Calculations on Ge substituting for Al in a sheet of AlN (1 in 16) with SCAN (remark: doubtful: it includes the strain energy of another functional's geometry) yield an energy of substitution of 4.01 eV. Calculations on a Ga-on-Si substitution (Ga_Si) in IrSiTa (Pnma) (25% Ga) with GGA-PBE yield a mean density of states in a window of roughly ±0.4 eV centred on EF of 0.408 states/eV per atom. With PET-OMat-S+D3(BJ) (machine-learned potential), we obtain for Sb₆Se₂Te₇ (C2/m) a Hill-averaged shear modulus GH of 18.58 GPa, a VRH-averaged elastic modulus E of 46.90 GPa and a Poisson's ratio (Voigt–Reuss–Hill average) of 0.262. With BLYP, we obtain for O₅Ta₂(010) surface (Cmmm) (13.1 Å film) an IP of 5.16 eV. Calculations on a freestanding sheet of C₂MnO₆ (P2₁/c) (2 layers) with r2SCAN+rVV10 yield an EA of 6.87 eV. Calculations on a neutral La vacancy in Li2LaAl (Fm-3m) (32-atom cell, from the pure elements) with GGA-PBE yield a formation enthalpy of 1.08 eV. With DFT-LDA, we obtain for Zr substituting for Nb in D022 NbAl3 (I4/mmm) (1 in 9) an energy of substitution of -0.07 eV. Calculations on CdH₄MgO₄ (C2/m) with PBEsol+D3(BJ) (remark: doubtful) yield a hole effective mass mh* harmonically averaged over directions of 1.103 m_e. Calculations on Ge₄Si₂W₃ (Fmm2) with SevenNet-l3i5 (machine-learned potential) yield a Hill-averaged shear modulus GH of 92.43 GPa, a VRH-averaged elastic modulus E of 239.7 GPa, a highest Γ-point phonon frequency of the simulation cell of 374.9 cm⁻¹, a formation energy referenced to the I4/mmm phases of WSi₂ and WGe₂ of 14.59 meV/atom, a Poisson's ratio (Voigt–Reuss–Hill average) of 0.297 and a polycrystalline longitudinal elastic wave velocity vl of 5.336 km/s. With GGA-PBE, we obtain for an O-on-F substitution (O_F) in Ca₃F₈Pb (Pm3̄m) (1 in 16) a net spin magnetisation per cell of 1 μB and a largest atomic spin magnetic moment of 0.400 μB. Calculations on a freestanding sheet of S₄Se₂Sn₃ (P1̄) (1 layer) with r2SCAN+D3(BJ)-ATM yield a hole effective mass mh* harmonically averaged over directions of 0.456 m_e. Experimentally, Fe (bcc, Im-3m) has a work function of 4.68 eV (single crystal, (001) face). Calculations on Fe(001) surface (Fm3̄m) (6.8 Å film) with r2SCAN meta-GGA (remark: doubtful) yield an electron work function of 5.01 eV. With HSE06@PBE, we obtain for a sheet of 3R-WS2 (R3m) (1 layer) (remark: doubtful: the step to a band edge, which was taken from another method's bands, may not hold here) an EA of 3.34 eV. With PBE+D3(BJ), we obtain for a freestanding sheet of BrClHf₂N₂ (R3m) (3 layers) an avg. NN distance rNN of 2.343 angstrom, an out-of-plane distance between the outermost atoms of 25.31 angstrom and a mean interlayer distance of 9.465 angstrom. With r2SCAN meta-GGA, we obtain for the (100) surface of Sr2GaSbO6 (I4/m) (5.5 Å film) an IP of 5.44 eV. In the lab, AlTaO4 (Pbcn) shows a volume of 10.06 Å³/atom (diffraction). With GGA-PBEsol, we obtain for AlTaO4 (Pbcn) an average volume per atom of 10.0 A^3/atom. With GGA-PBEsol, we obtain for a Co-on-Pd substitution (Co_Pd) in F₄Pd (I4₁md) (1 in 6) a computed width of the largest electronic gap close to EF of 0.417 eV and a computed energy of the lowest unoccupied state relative to the highest occupied state of 0.000 eV. Calculations on the (10-10) surface of Zr2CO (R-3m) (4.7 Å film) with DFT-LDA yield a computed band gap Eg of 0.00 eV. With GGA-PBE, we obtain for CrN₂Zr(110) surface (P4/mmm) (8.8 Å film) (remark: doubtful: it includes the strain energy of another functional's geometry) a specific surface energy of 1.08 J/m². With GGA-PBE, we obtain for a film with its surfaces parallel to the (100) planes of O₂Zr (about 8 Å thick, with Se for the outermost O) an EA of 4.64 eV. With DFT-LDA, we obtain for Te2Se (P1) a ΔE_mix vs. P3121 Te and P3121 Se of -25.85 meV/atom. Calculations on O₄PbSn₃ (Pmm2) with PBE+D3(BJ) yield a ΔEf of -1.32 eV atom⁻¹. Calculations on a Ti-on-W substitution (Ti_W) (next to 10 Si) in GeMoSi₇W₃ (Amm2) (1 in 6) with GGA-PBE yield a mean density of states in a window of roughly ±0.4 eV centred on EF of 0.231 states/eV per atom. With PW91, we obtain for a (110)-oriented surface of osbornite (NTi) (7.5 Å film) a mean density of states in a window of roughly ±0.2 eV centred on EF of 0.517 states/eV per atom. With GGA-PBEsol, we obtain for B₃NP₂(100) surface (Imm2) (6.0 Å film) a specific surface energy of 1.39 J/m². Calculations on HfNbCN (R3m) with MACE-MPA-0 (machine-learned potential) yield an average volume per atom of 11.5 A^3/atom. Calculations on the neutral Fe vacancy (V_Fe) in BFeNb (P31m) (27-atom cell, from the pure elements) with GGA-PBE (remark: doubtful: it includes the strain energy of another functional's geometry) yield a formation enthalpy of 1.89 eV. Calculations on a film with its surfaces parallel to the (001) planes of CoFe (about 8 Å thick ({110} on the underlying cubic axes), with Ru for the outermost Fe) with GGA-PBEsol yield an avg. NN distance rNN of 2.386 angstrom, an out-of-plane distance between the outermost atoms of 6.322 angstrom and a nearest-neighbor distance between a substituted site and the rest of the film of 2.435 angstrom. With GGA-PBEsol, we obtain for In4Te3S3 (P1) a density of 5.084 g cm⁻³, an avg. NN distance rNN of 2.543 angstrom, an a-axis length of 7.083 angstrom, a lattice constant b of 7.214 angstrom, a unit-cell parameter c of 7.215 angstrom and an avg. distance from S to its 2 NNs of 2.458 angstrom. With DFT-LDA, we obtain for a N-on-S substitution (N_S) in MgSSe₂Sn₂ (P3̄m1) (1 in 4) (remark: doubtful: it includes the strain energy of another functional's geometry) an energy of substitution of 2.46 eV. Calculations on N₆NbTa₅(101̄0) surface (P6̄2m) (9.0 Å film) with rev-vdW-DF2 yield an electron work function of 4.96 eV. With GGA-PBEsol, we obtain for Ge₂Pd₃PtSi₂ (Pm) an avg. distance from Pd to its 10 NNs of 2.692 angstrom and an avg. distance from Pt to its 10 NNs of 2.694 angstrom.